Formula	Space group	Case	Theory	Remark	Result	experiment
trigonal HfZr$_{3}$S$_{8}$	P$\bar{3}$m1, no. 164	-	PBE+D3(BJ)	-	lattice constant a 7.257 Å; lattice constant c 5.731 Å; density 4.502 g/cm³; mean distance to the nearest neighbour 2.547 Å; mean spacing of the layers 5.731 Å	-
orthorhombic Fe$_{3}$CoB$_{2}$	Fmm2, no. 42	point defect $\mathrm{Mn_{Fe}}$ (next to 4 B, 3 Co and 8 Fe), +1.6% equibiaxial strain parallel to (010), a {110} plane of the underlying tetragonal lattice, Mn doping level 16.7%	DFT-LDA	-	lattice constant a 4.154 Å; lattice constant b 6.869 Å; lattice constant c 7.113 Å; mean distance from the doped site to its 15 nearest neighbours 2.436 Å; change in volume per atom 0.352 %	-
rhombohedral Ga$_{2}$AsBi	R3m, no. 160	-	DFT (PBEsol)	-	lattice constant a 4.243 Å; lattice constant c 20.93 Å; density 6.463 g/cm³; mean distance to the nearest neighbour 2.538 Å; shortest distance between two atoms 2.466 Å	-
tetragonal Ba$_{2}$TiPbO$_{6}$	P4mm, no. 99	vanadium replacing Ti, 1 in every 4 substituted	DFT (PBEsol)	-	lattice constant a 5.814 Å; lattice constant c 4.286 Å; mean distance from the doped site to its 5 nearest neighbours 1.837 Å; change in volume per atom 0.904 %	-
trigonal WMoSeTe$_{3}$	P3m1, no. 156	point defect $\mathrm{Sb_{Te}}$ (site 2 of 3), 1 in every 12 substituted	rev-vdW-DF2	-	lattice constant a 3.485 Å; lattice constant c 13.59 Å; mean distance from the doped site to its 3 nearest neighbours 2.780 Å; change in volume per atom -1.083 %	-
tetragonal In$_{2}$GaAlN$_{4}$	I$\bar{4}$, no. 82	point defect $\mathrm{Cd_{Ga}}$, 1 in every 4 substituted	DFT (PBE)	-	lattice constant a 4.787 Å; lattice constant c 9.545 Å; mean distance from the doped site to its 4 nearest neighbours 2.222 Å; change in volume per atom 2.255 %	-
monoclinic Ga$_{2}$Al$_{2}$SiO$_{8}$	C2/m, no. 12	-	DFT (PBEsol)	-	lattice constant a 12.14 Å; lattice constant b 2.915 Å; lattice constant c 9.182 Å; density 4.395 g/cm³; mean distance to the nearest neighbour 1.778 Å; β of the conventional cell 125.6 °	-
alpha-quartz GeO2	P3121	-	DFT (PBEsol)	-	lattice constant a 4.980 Å; lattice constant c 5.717 Å; density 4.245 g/cm³	a = 4.972, c = 5.648 Å (quartz type), density = 4.25 g/cm³ (hexagonal, 298 K)
triclinic Li$_{2}$Ga$_{2}$AlGe	P1, no. 1	point defect $\mathrm{Zn_{Ga}}$ (site 3 of 4), 1 in every 8 substituted	DFT (PBEsol)	-	lattice constant a 4.222 Å; lattice constant b 7.424 Å; lattice constant c 7.863 Å; mean distance from the doped site to its 7 nearest neighbours 2.615 Å; change in volume per atom -0.707 %	-
rhombohedral CdSnF$_{6}$	R$\bar{3}$, no. 148	point defect $\mathrm{Ga_{Cd}}$, 1 in every 4 substituted	DFT (PBEsol)	-	lattice constant a 5.329 Å; change in volume per atom -2.038 %	-
tetragonal Ba$_{2}$HfS$_{4}$	I4/mmm, no. 139	-	DFT (PBE)	-	lattice constant a 4.965 Å; lattice constant c 15.86 Å	a = 4.834, c = 15.842 Å (powder X-ray diffraction)
hexagonal TaWCo$_{6}$	P$\bar{6}$m2, no. 187	point defect $\mathrm{Ni_{Co}}$ (site 2 of 2), 5.56% Ni doping	DFT (PBE)	-	lattice constant a 5.133 Å; lattice constant c 4.132 Å; mean distance from the doped site to its 12 nearest neighbours 2.556 Å; change in volume per atom 0.272 %	-
La2FeAlO6	R-3	Hg substituting for Al, 1 in 4	DFT (PBEsol)	-	lattice constant a 5.514 Å; lattice constant c 13.28 Å; mean distance from the doped site to its 6 nearest neighbours 2.211 Å; change in volume per atom 2.247 %	-
cubic Ru$_{2}$CoSn	Fm$\bar{3}$m, no. 225	point defect $\mathrm{Mo_{Ru}}$, 1 in every 16 substituted	DFT (PBE)	doubtful	lattice constant a 6.202 Å; mean distance from the doped site to its 8 nearest neighbours 2.702 Å; change in volume per atom 0.172 %	-
monoclinic ScYSi$_{2}$O$_{7}$	C2, no. 5	-	r2SCAN meta-GGA	-	lattice constant a 6.716 Å; lattice constant b 8.680 Å; lattice constant c 4.683 Å; density 3.751 g/cm³; mean distance to the nearest neighbour 1.724 Å; mean distance from Y to its 6 nearest neighbours 2.283 Å	-
ZrTiSe$_{4}$	-	2D sheet	DFT (PBEsol)	-	lattice constant a 3.609 Å; mean distance to the nearest neighbour 2.574 Å; height between the outermost atoms 3.184 Å; mean distance from Ti to its 6 nearest neighbours 2.558 Å; mean distance from Zr to its 6 nearest neighbours 2.654 Å	-